DFT results

According to anisotropic Eliashberg theory in PBEsol, Pb$_{3}$Sb$_{2}$ (R$\bar{3}$m) has an anisotropic Eliashberg T$_{c}$ of 1.2 K. According to anisotropic Eliashberg theory in PBEsol, RuMg$_{3}$Sc$_{2}$ (P4/mmm) has an anisotropic Eliashberg T$_{c}$ of 0.0 K. According to anisotropic Eliashberg theory in PBEsol, CuZr$_{4}$Si (I422) has an anisotropic Eliashberg T$_{c}$ of 2.1 K. According to anisotropic Eliashberg theory in PBEsol, Zr4RhCu (P4/nbm) has an anisotropic Eliashberg T$_{c}$ of 1.6 K. At the anisotropic Eliashberg theory in PBEsol level, Pb$_{3}$IrSr (I4mm) shows an anisotropic Eliashberg T$_{c}$ of 0.2 K. Experimentally, CuS2 (Pa-3) has a superconducting temperature of 1.5 K (by resistivity and heat capacity, on a single crystal). According to anisotropic Eliashberg theory in PBEsol, CuS$_{2}$ (R$\bar{3}$m) has an anisotropic Eliashberg T$_{c}$ of 0.7 K. At the anisotropic Eliashberg theory in PBEsol level, LaBe (P63/mmc) shows an anisotropic Eliashberg T$_{c}$ of 0.2 K. At the anisotropic Eliashberg theory in PBEsol level, TcReMo$_{2}$ (P4$_{2}$/mmc) shows an anisotropic Eliashberg T$_{c}$ of 17.7 K. According to anisotropic Eliashberg theory in PBEsol, Au$_{4}$AgSr (F$\bar{4}$3m) has an anisotropic Eliashberg T$_{c}$ of 0.0 K. At the anisotropic Eliashberg theory in PBEsol level, BeB$_{2}$ (P6/mmm) shows an anisotropic Eliashberg T$_{c}$ of 25.8 K. At the anisotropic Eliashberg theory in PBEsol level, Hg$_{2}$Rh (Fm$\bar{3}$m) shows an anisotropic Eliashberg T$_{c}$ of 0.0 K. According to anisotropic Eliashberg theory in PBEsol, Ti2RuIr (Fm-3m) has an anisotropic Eliashberg T$_{c}$ of 14.7 K.